First-principles data

diopside (calcium magnesium disilicate) / r2SCAN meta-GGA / volume 11 Å³/atom; vs experiment: volume 10.98 Å³/atom (diffraction)
Tl3AsSe3 (space group R3m) / r2SCAN+rVV10 / density 7.63 g/cm³ / energy above competing phases -24 meV/atom / cohesive energy 2.97 eV/atom; vs experiment: density 7.7 g/cm³
CsAgHfSe3 (space group P2_1/m), elements: metals / r2SCAN+rVV10 / energy of the cheapest swap of two unlike atoms 1.56 eV
K6Si2H5S4F (space group P2_1) / HSE06 hybrid DFT / net magnetic moment 0.0 μB/atom
Cu6Au3Ge (space group P21/m) / r2SCAN meta-GGA / formation energy 0.0 eV/atom
HfCd (space group P-3m1) / r2SCAN meta-GGA / volume 22 Å³/atom
Ac2AlP3 (space group Pnma) / the study of doping limits (r2SCAN, against HSE06's band edges) / p-type doping limit above the valence-band top 0.08 eV / n-type doping limit below the conduction-band bottom -1.38 eV
MnAuS2 (space group P6_3/mmc) / r2SCAN meta-GGA / largest atomic moment 3.84 μB / magnetisation 0.58 T / size of the spin polarisation at Fermi level 100 % / lead of parallel spins over the best other order 9 meV per magnetic atom
Ti36N43 (space group R3) / r2SCAN meta-GGA / bulk modulus 235 GPa
Cr3SbO6 (space group P2/c) / r2SCAN+U / volume 11 Å³/atom
Li2CuI3 (space group Cmc2_1), Te on the I site / the study of a defect (r2SCAN, along one configuration coordinate) / room-temperature width of the acceptor's emission band 0.31 eV / defect's Huang-Rhys factor 9.2
Ag2Se (silver(I) selenide) (space group Cmcm) / HSE06 hybrid DFT / calculated band gap 0.0 eV; vs experiment: Ag2Se (P212121): band gap 0.08 eV (293 K)